Computed values

Ba2ZnS3 (Cmcm) | HSEsol | V/N 28 A^3/atom [experiment: Ba2ZnS3 (Pnma): volume 26.74 Å³/atom (diffraction)]
AgSbS<sub>2</sub> (silver antimony disulfide) (P2/c) | r²SCAN+rVV10 | V/N 24 A^3/atom [experiment: AgSbS2 (C2/c): volume 23.17 Å³/atom (diffraction)]